With r2SCAN, we obtain for tetragonal CoNi3Cu4 (#139) (under 15 GPa pressure) a density of states within about 0.2 eV of the Fermi level of 0.784 states/eV per atom, a spin polarisation near the Fermi level of -45.15 % and a largest spin moment on one atom of 1.955 μB.
With PBEsol, we obtain for monoclinic Sc2CoCGe (#12) a density of states within about 0.2 eV of the Fermi level of 0.587 states/eV per atom.
Calculations on tetragonal indium bismuthide (InBi) (#129) (+1% axial strain in the [110] direction) with PBEsol (remark: doubtful: the k-mesh, or the interpolation on it, may be too coarse) yield a density of states within about 0.2 eV of the Fermi level of 0.291 states/eV per atom and a mean Fermi velocity of 6.573 10⁵ m/s.
With r2SCAN, we obtain for tetragonal Pd2NiSn (#123) a density of states within about 0.2 eV of the Fermi level of 0.435 states/eV per atom and a mean Fermi velocity of 1.851 10⁵ m/s.
Calculations on ScTaS4 (P2/m) with LDA yield a density of states within about 0.2 eV of the Fermi level of 0.085 states/eV per atom.
With r²SCAN+D3(BJ), we obtain for tetragonal KMnAs (#129) (remark: not the ground state) a density of states within about 0.2 eV of the Fermi level of 0.616 states/eV per atom, a spin polarisation near the Fermi level of -3.86 % and a largest spin moment on one atom of 2.582 μB. Experiment gives KMnAs (P4/nmm) an ordered moment of 4.03 μB (powder, for Mn, 14 K, neutron diffraction).
Calculations on tetragonal Sc5Zn4Al (#123) with PBEsol yield a density of states within about 0.2 eV of the Fermi level of 0.838 states/eV per atom, a shear modulus (Hill average) of 48.24 GPa, a Young's modulus (Hill average) of 121.3 GPa, an elastic constant C11 of 117.4 GPa, an elastic constant C12 of 64.49 GPa and an elastic constant C13 of 69.23 GPa.
With LDA, we obtain for CaFeN3 (Cmcm) a density of states within about 0.2 eV of the Fermi level of 0.601 states/eV per atom.
Calculations on hexagonal K2WF6 (#189) with LDA yield a density of states within about 0.2 eV of the Fermi level of 1.012 states/eV per atom.
With BEEF-vdW, we obtain for tetragonal V8Ge (#139) a density of states within about 0.2 eV of the Fermi level of 1.346 states/eV per atom.
With PBEsol, we obtain for orthorhombic Cr3B4 (#71) (under 4 GPa pressure) a density of states within about 0.2 eV of the Fermi level of 0.631 states/eV per atom.
Calculations on tetragonal LiSr2RuO6 (#87) with HSE06 yield a density of states within about 0.2 eV of the Fermi level of 0.240 states/eV per atom, a spin polarisation near the Fermi level of 100 % and a largest spin moment on one atom of 0.639 μB.
With LDA, we obtain for hexagonal TiNiGe (#189) (+1.6% equibiaxial strain in (10-10), other strain components zero) a density of states within about 0.2 eV of the Fermi level of 0.728 states/eV per atom.
With TM, we obtain for trigonal HfTiVS6 (#156) (keeping the HfTiVSe6 lattice) a density of states within about 0.2 eV of the Fermi level of 0.348 states/eV per atom, a spin polarisation near the Fermi level of 85.53 % and a largest spin moment on one atom of 1.220 μB.
Calculations on Fe3Ir (P4/mmm) (+2.4% biaxial strain in the (001) plane) with TM yield a density of states within about 0.2 eV of the Fermi level of 0.601 states/eV per atom, a mean Fermi velocity of 3.560 10⁵ m/s, a spin polarisation near the Fermi level of -12.39 %, a largest spin moment on one atom of 2.777 μB, an energy relative to the unstrained cell of 12.11 meV/atom and a mean in-plane stress, positive in tension of 6.907 GPa.
With HSE06, we obtain for cubic LaTiO3 (Pm-3m) (at 16 GPa) a density of states within about 0.2 eV of the Fermi level of 0.221 states/eV per atom.